Calculated properties

At the DFT (PBEsol) level, Ba2BiTaO6 (space group C2/m) (+2% biaxial strain in the (100) plane) shows a V/N of 15.9 Å^3/atom.

In the lab, Co2Si (Pnma) shows a volume of 10.89 Å³/atom (diffraction). At the HSE06 hybrid DFT level, Co2Si (space group P63/mmc) shows a V/N of 10.2 Å^3/atom.

At the AM05 level, intermetallic WNi3In2 (space group P4/mmm, No. 123) shows a V/N of 14.1 Å^3/atom.

At the PET-OMAD-S (machine-learned potential) level, CdSe3Te3Zn5 (space group P3m1, No. 156) shows a V/N of 26.1 Å^3/atom.